Calculated properties

Calculations on monoclinic EuMg$_2$Al$_2$N$_4$ (Cm) with r2SCAN yield a volume of 12 Å3/atom.
With r²SCAN+U, we obtain for rhombohedral FeO$_2$ (iron dioxide) (R$\bar{3}$) a mass per unit volume of 5.14 g/cm^3 and an E$_{hull}$ (compound itself excluded from the hull) of 290 meV atom⁻¹.
Calculations on monoclinic VCl$_4$ (vanadium tetrachloride) (P2$_1$/c) with r²SCAN+U yield a volume of 31 Å3/atom.
Calculations on SrRh2Sb2 (P4/nmm) with r2SCAN yield an E$_f$ of -0.8 eV per atom.
With PBEsol, we obtain for hexagonal KAcTe$_2$ (P6$_3$/mmc) a total magnetic moment per atom of 0.0 μB/atom.
With r2SCAN, we obtain for monoclinic La$_2$CuNiO$_6$ (P2$_1$/c) a calculated VBM–CBM gap of 0.0 eV.
Calculations on MnTe2 (Pa-3) with PBE yield a volume of 24 Å3/atom. Experimentally, it has a volume of 27.89 Å³/atom (diffraction).
Calculations on tetragonal Na$_2$LaAuO$_3$ (P4/mmm) with r2SCAN yield an E$_f$ of -2.0 eV per atom.
Calculations on orthorhombic CoFeGaO$_4$ (Imma) with r²SCAN+U yield a maximum magnetic moment on an individual atom of 4.01 μ_B, a net magnetization of 0.00 T and a min(E$_{non}$-FM) − E$_{FM}$ of -1 meV per magnetic atom. Experiment gives CoFeGaO4 (spinel, Fd-3m) a saturation moment per atom of 0.55 μB (slowly cooled).
With r2SCAN, we obtain for rhombohedral MnIr$_5$Zn$_3$Sn (R3m) a volume of 14 Å3/atom.
Calculations on tetragonal UNSe (P4/nmm) with r2SCAN yield a total magnetic moment per atom of 0.3 μB/atom.
Calculations on FeO (P-4m2) with r²SCAN+U yield a mass per unit volume of 4.87 g/cm^3 and an E$_{hull}$ (compound itself excluded from the hull) of 78 meV atom⁻¹. In experiments on FeO (Fm-3m), the density is 6 g/cm³ (300 K).
With r²SCAN+U, we obtain for Li2FeSiO4 (P4/nmm) a volume of 11 Å3/atom. Experimentally, Li2FeSiO4 (Pmn21) has a volume of 10.44 Å³/atom (diffraction).
Calculations on Hf2Ga (I4/mcm) with PBE yield a bulk modulus B of 118 GPa.
With r2SCAN, we obtain for tetragonal Sc$_6$Sn$_2$B$_3$ (I4/mmm) an E$_f$ of -0.4 eV per atom.
With r²SCAN+rVV10, we obtain for orthorhombic HgIBr (mercury(II) bromide iodide) (Cmc2$_1$) a mass per unit volume of 6.29 g/cm^3, an E$_{hull}$ (compound itself excluded from the hull) of 6 meV atom⁻¹ and a cohesive energy of 1.63 eV per atom.